1. VGe2 (I4/mmm): PET-OMAD-S (machine-learned potential) average volume per atom 14.3 Å3/atom
2. ordered Cd0.8Hg0.2O (I4/m): MACE-MPA-0 (machine-learned potential) average volume per atom 13.9 Å3/atom
3. C12H4Cl4S4 (P2_1/c), at p = 3 GPa: r2SCAN+D3(BJ) (remark: doubtful) effective mass of electrons 7.11 m0
4. MnGaAl3 (Imma): PBEsol average volume per atom 15.2 Å3/atom
5. Li2S (P6_3/mmc): PBEsol+D3 modulus of rigidity (Hill average) 24.74 GPa, Hill-averaged Young's modulus 61.90 GPa, total-energy difference E − E_Fm-3m 194.5 meV atom⁻¹, Hill-averaged Poisson ratio 0.251, aggregate compressional wave velocity VP 6.646 km s⁻¹
6. Sr2UMgO6 (Fm-3m): LDA+U average volume per atom 13.4 Å3/atom
7. Sr2Fe2O5 (Pbcm), +1.6% axial strain in the [010] direction: rigid-ion Morse (force field) (remark: doubtful: it relaxed to a cell whose proportions differ from the given one's by over 8%) average volume per atom 13.6 Å3/atom [experiment: unstrained Sr2Fe2O5 (Ima2): volume 13.57 Å³/atom (diffraction)]
8. Ba4AgAu2Bi (R3m), ordered, space group R3m, 50% unlike pairs: HSE06 theoretical energy gap 0.00 eV
9. MgAl2P2 (P6_3/mmc): AM05 heat of formation -0.40 eV atom⁻¹
10. Nb8Re (I4/mmm): SCAN+rVV10 density of states N(E) averaged over approximately EF ± 0.2 eV 1.077 states/eV per atom
11. FeIr3 (Pm-3m), -0.8% axial strain in the [001] direction: PBEsol mass density 19.68 g/cm³, average nearest-neighbor distance ⟨dNN⟩ 2.658 Å, smallest first-neighbour distance of iron 2.658 Å, distance from iron to the furthest atom in its first coordination sphere 2.672 Å, mean transverse strain ε_trans 0.258 % [experiment: unstrained FeIr3 (chengdeite, Pm-3m): density 19.3 g/cm³ (X-ray density)]
12. antiperovskite Cu4N (Pm-3m): TM density of states N(E) averaged over approximately EF ± 0.2 eV 0.336 states/eV per atom